DFT results

| Compound | Symmetry | System | lab value | Method | Remark | Highest-frequency Γ mode without LO–TO splitting [cm^-1] |
|---|---|---|---|---|---|---|
| Al₂Ga₂SiO₈ | C2/m | - | - | MACE-MPA-0 (machine-learned potential) | without LO-TO splitting | 829 |
| Sb₂Se₂Te | R3m | +1% isotropic strain within the (0001) plane | - | PBE+D3(BJ) | without LO-TO splitting | 187 |
| ZnSiSb₂ | R3m | - | - | MACE-MPA-0 (machine-learned potential) | without LO-TO splitting | 333 |
| Au₂CoIn intermetallic | P3m1 | - | - | SevenNet-l3i5 (machine-learned potential) | without LO-TO splitting | 203 |
| VNb₂TaC₄ (vanadium niobium tantalum carbide) | R3m | - | - | MACE-MPA-0 (machine-learned potential) | without LO-TO splitting | 681 |
| orthorhombic SiSe2 | Ibam | -1.5% biaxial strain in the (001) plane | unstrained SiSe2 (bulk chain structure of edge-sharing tetrahedra, Ibam): highest zone-centre phonon = 515 cm⁻¹ (Raman) | r²SCAN+D3(BJ) | without LO-TO splitting | 507 |
| 2H-WSe₂ | - | +3.6% isotropic strain within the (0001) plane | unstrained WSe2 (P63/mmc): highest zone-centre phonon = 310 cm⁻¹ (resonant Raman scattering) | DFT (LDA) | without LO-TO splitting | 299 |
| Sn₂GeZnO₄ | - | nanosheet | - | DFT (r2SCAN) | without LO-TO splitting | 586 |
| Cu2TiSnO6 | R3 | - | - | MACE-MPA-0 (machine-learned potential) | without LO-TO splitting | 618 |
| MgCdSn₂P₄ (magnesium cadmium tin phosphide) | I-4 | - | - | PET-OMat-S (machine-learned potential) | without LO-TO splitting | 349 |
| TiPtSi | Pnma | on the lattice of ZrPtSi | - | DFT-PBE | doubtful: differences from other cells or methods may come from unequal k-meshes, smearings or other settings; without LO-TO splitting | 362 |
| tetragonal WSi2 | I4/mmm | - | WSi2 (I4/mmm): highest zone-centre phonon = 450 cm⁻¹ (film, Raman scattering) | DFT-PBEsol | without LO-TO splitting | 452 |